First-principles data

We ran DFT (LDA) on CaGa2SiN4 [I-42m] and found that its hole mass (harmonic mean over directions) is 1.046 m_e. When MnPd2O6 [P-31m] is calculated with rVV10, the hole mass (harmonic mean over directions) is 3.141 m_e, the shear modulus (Hill average) is 45.47 GPa, the Young's modulus (Hill average) is 113.7 GPa, the elastic constant C11 is 308.1 GPa, the elastic constant C12 is 78.40 GPa and the elastic constant C13 is 27.56 GPa. When Al4NPAs2 [I-42m] is calculated with hybrid DFT (HSE06) (remark: doubtful), the hole mass (harmonic mean over directions) is 0.360 m_e. When Zn3S2Te [Imm2] is calculated with DFT (PBEsol), the hole mass (harmonic mean over directions) is 0.484 m_e, the shear modulus (Hill average) is 30.44 GPa, the Young's modulus (Hill average) is 79.28 GPa, the Poisson's ratio (Hill average) is 0.302 and the longitudinal speed of sound in a polycrystal is 4.672 km/s. We ran r²SCAN+rVV10 on a nanosheet of lead(II) oxide [P63mc] (4L) and found that its hole mass (harmonic mean over directions) is 2.651 m_e. We ran r²SCAN+D3(BJ) on PbMn2Br6 [C2/m] (remark: doubtful) and found that its hole mass (harmonic mean over directions) is 1.579 m_e. We ran DFT (r2SCAN) on Rb4Au2O [C2/m] and found that its hole mass (harmonic mean over directions) is 7.968 m_e. When Ca2La2AlGaS8 [Pm] is calculated with WC, the hole mass (harmonic mean over directions) is 0.607 m_e. We ran DFT (r2SCAN) on Au4C6Se3S3 [P1] (remark: doubtful) and found that its hole mass (harmonic mean over directions) is 0.264 m_e. When Mg2AgGaSe4 [I-42m] is calculated with MS2 (remark: doubtful), the hole mass (harmonic mean over directions) is 1.919 m_e. We ran LAK on Sr2SO5 [C2] and found that its hole mass (harmonic mean over directions) is 1.714 m_e. We ran DFT (LDA) on a nanosheet of Sn4PtS10 [C2/m] (1L nanosheet) and found that its hole mass (harmonic mean over directions) is 0.653 m_e. When pyrochlore scandium disilicate is calculated with DFT (PBEsol), the hole mass (harmonic mean over directions) is 1.370 m_e, the shear modulus (Hill average) is 159.9 GPa, the Young's modulus (Hill average) is 397.1 GPa, the elastic constant C11 is 511.0 GPa, the elastic constant C12 is 129.1 GPa and the elastic constant C44 is 142.0 GPa. In the lab, Sc2Si2O7 (beta (type C), C2/m) shows a Young's modulus of 229 GPa (ceramic, 300 K, nanoindentation). When Cd2Si2Sb3As [C2] is calculated with HSE12, the hole mass (harmonic mean over directions) is 0.141 m_e. We ran DFT (PBEsol) on MgY2GeO6 [R-3] (remark: doubtful) and found that its hole mass (harmonic mean over directions) is 1.114 m_e. We ran hybrid DFT (HSE06) on Mg2HgZnSe3S [Cm] and found that its hole mass (harmonic mean over directions) is 0.396 m_e and its energy of mixing from Mg2HgZnSe4 and Mg2HgZnS4 in the I-42m structure is 3.441 meV/atom. We ran DFT (r2SCAN) on SrAs2Se4 [P1] and found that its hole mass (harmonic mean over directions) is 1.037 m_e, its shear modulus (Hill average) is 8.35 GPa, its Young's modulus (Hill average) is 21.90 GPa, its Poisson's ratio (Hill average) is 0.311, its longitudinal speed of sound in a polycrystal is 2.628 km/s and its transverse speed of sound in a polycrystal is 1.376 km/s. When In4S2Se3Te [Pm] is calculated with r²SCAN+D4 (remark: doubtful: the gap is so narrow that the bands may be inverted), the hole mass (harmonic mean over directions) is 0.481 m_e. When indium phosphate [I-4] is calculated with HSE12s (remark: doubtful), the hole mass (harmonic mean over directions) is 3.998 m_e. We ran WC on germanium carbide [P42/mnm] and found that its hole mass (harmonic mean over directions) is 0.565 m_e. When Tl3SeF [P21/m] is calculated with AM05, the hole mass (harmonic mean over directions) is 0.536 m_e. We ran TASK on YAgOSe [R-3m] and found that its hole mass (harmonic mean over directions) is 1.051 m_e. We ran DFT (r2SCAN) on Ba4Cu8Te3Se5 [Pm] and found that its hole mass (harmonic mean over directions) is 0.410 m_e. We ran rVV10 on Cu4In2Al2S6TeSe [P1] and found that its hole mass (harmonic mean over directions) is 0.408 m_e.